Calculated properties

At the LDA (VWN) level, L10 PtFe shows a magnetic moment of 1.6 μ_B/atom. Experiment gives PtFe (P4/mmm) a net moment of 1.7 μB/atom.

At the DFT-LDA level, the (11-20) surface of CdHgTe2 [R3m] (9.4 Å film) (remark: doubtful: it includes the strain energy of another functional's geometry) shows a surface energy per unit area of 0.3 J/m2.